Calculated properties

orthorhombic B4 Ti3 Zr1 in No. 25 was studied in GAM (remark: doubtful: it includes the strain energy of another functional's geometry), where its formation energy equals -0.73 eV per atom.
Within DFT (r2SCAN), BaCaNi2Si2 in P4mm is found to have a formation energy of -0.53 eV per atom.
Within DFT-PBEsol, Ca2LaTaO6 in R-3 (at 20 GPa) is found to have a theoretical band gap of 3.64 eV.
rhombohedral Hf2 W3 in No. 166 was studied in DFT (r2SCAN), where its lowest optical phonon at the zone centre (negative if imaginary) equals 122.2 cm⁻¹.
Within PET-MAD-S 1.6 (machine-learned potential), Sr2Mg2ZnAg3Si4 in Cm is found to have a volume of 20.7 Å³ per atom.
tetragonal In2 Zn1 Zr3 in No. 123 was studied in DFT (r2SCAN), where its density equals 7.595 g/cm³, its mean distance to the nearest neighbour equals 3.010 Å, its lattice constant a equals 3.119 Å, its lattice constant c equals 12.78 Å and its mean distance from the Zn site to its 12 nearest neighbours equals 2.973 Å.
Within DFT (r2SCAN), tetragonal Ba2 N2 Ru1 in No. 139 (remark: doubtful) is found to have a formation energy of -0.59 eV per atom.
tetragonal Ir2 Pt1 in No. 139 was studied in OFR2, where its volume equals 14.5 Å³ per atom.
orthorhombic Hf1 Nb1 Ni1 Si3 in No. 38 was studied in hybrid DFT (HSE06), where its bulk modulus equals 154 GPa.
Within hybrid DFT (HSE06), orthorhombic Si3 Sn2 in No. 44 (at a pressure of 4.5 GPa) is found to have a volume of 24.1 Å³ per atom.
Within DFT-PBEsol, tetragonal Ba1 La1 Sr2 in No. 123 is found to have a volume of 48.2 Å³ per atom.
Within DFT (r2SCAN), NiSn in Cmcm (remark: without LO-TO splitting) is found to have a highest zone-center phonon frequency of 229 cm⁻¹.
Ga2Te5 in I4/m (-1.2% biaxial strain in the (001) plane) was studied in DD-PBE0, where its theoretical band gap equals 1.28 eV. Experimentally, Ga2Te5 (I4/m) has a smallest direct gap of 1.36 eV (film, optical absorption corrected for scattering).
Within MACE-MPA-0 (machine-learned potential), tetragonal Ag1 Ca3 In2 in No. 123 is found to have a bulk modulus of 31 GPa.
orthorhombic Ru1 V4 W1 in No. 65 (-2% (001) biaxial strain) was studied in MS-PBEl, where its theoretical band gap equals 0.00 eV.
Within PET-OMat-S+D3(BJ) (machine-learned potential), trigonal Al6 As5 Sb1 in No. 156 (-1.5% (0001) biaxial strain) is found to have a mean lattice thermal conductivity at 300 K of 22.89 W/(m K), a lattice thermal conductivity across the c axis at 300 K of 27.16 W/(m K), a lattice thermal conductivity along the c axis at 300 K of 14.36 W/(m K) and a mean lattice thermal conductivity at 300 K with a single isotope of each element of 22.97 W/(m K).
Within WC, MnCu in P4/mmm is found to have a density of states within about 0.4 eV of the Fermi level of 0.708 states/eV per atom and a largest spin moment on one atom of 3.330 μB.
Within DFT-PBEsol, hexagonal B6 Sc1 V2 in No. 191 is found to have a density of states within about 0.2 eV of the Fermi level of 0.300 states/eV per atom, a shear modulus (Hill average) of 246.7 GPa, a Young's modulus (Hill average) of 563.0 GPa, an elastic constant C11 of 650.3 GPa, an elastic constant C12 of 84.61 GPa and an elastic constant C13 of 117.4 GPa.
monoclinic Ge1 P8 Si5 in No. 9 was studied in DFT-PBEsol, where its highest zone-centre vibration of the computed cell equals 518.9 cm⁻¹ and its energy of mixing from Si3P4 and Ge3P4 in the P31c structure equals 2.016 meV/atom.
trigonal Au1 Ni2 Sn2 in No. 156 was studied in hybrid DFT (HSE06), where its volume equals 16.8 Å³ per atom.
tetragonal Al3 Fe2 Mn1 in No. 123 (at a pressure of 12 GPa) was studied in hybrid DFT (HSE06), where its density of states within about 0.2 eV of the Fermi level equals 0.302 states/eV per atom and its spin polarisation near the Fermi level equals -24.23 %.
orthorhombic Au4 Cs2 K1 Rb1 Se4 in No. 44 was studied in hybrid DFT (HSE06), where its volume equals 36.2 Å³ per atom.
trigonal Ac1 Cu1 O6 Te1 in No. 149 (shear strain of +1.2% between the [11-20] and [0001] directions) was studied in MACE-MPA-0 (machine-learned potential) (remark: without LO-TO splitting), where its highest zone-center phonon frequency equals 646 cm⁻¹.
Within DFT (LDA), trigonal Ba1 Ir1 O6 Pd1 in No. 149 (remark: doubtful: it includes the strain energy of another functional's geometry) is found to have a formation energy of -1.45 eV per atom.
Cs2SrMg2S4 in C2/m (+0.8% biaxial strain in the (001) plane) was studied in DFT-PBEsol, where its theoretical smallest direct gap equals 2.719 eV.
monoclinic As1 Bi2 Ca4 Sb1 Zn2 in No. 8 was studied in DFT (r2SCAN), where its mean electron effective mass equals 0.32 electron masses.
Within DFT-PBEsol, Ruddlesden-Popper barium orthostannate in No. 139 (+1.6% (001) biaxial strain) is found to have a volume of 16.5 Å³ per atom. When unstrained Ba2SnO4 (I4/mmm) is measured, the volume is 16.17 Å³/atom (diffraction).
Within hybrid DFT (HSE06), tetragonal Ag3 La4 Zn1 in No. 123 (at a pressure of 2 GPa) is found to have a lowest optical phonon at the zone centre (negative if imaginary) of 40.79 cm⁻¹.
cubic Cd1 S4 Sr3 in No. 221 was studied in SevenNet-l3i5+D3(BJ) (machine-learned potential), where its formation energy equals -1.85 eV per atom.
Within DFT-PBEsol, monoclinic La3 N2 S1 in No. 12 is found to have a density of states within about 0.4 eV of the Fermi level of 0.252 states/eV per atom.
Within rVV10, triclinic Br2 Cl1 Y1 in No. 1 is found to have a formation energy of -2.29 eV per atom.
Within SevenNet-0 (machine-learned potential), tetragonal Al3 Ge3 Ni4 Ru2 in No. 139 is found to have a formation energy of -0.45 eV per atom.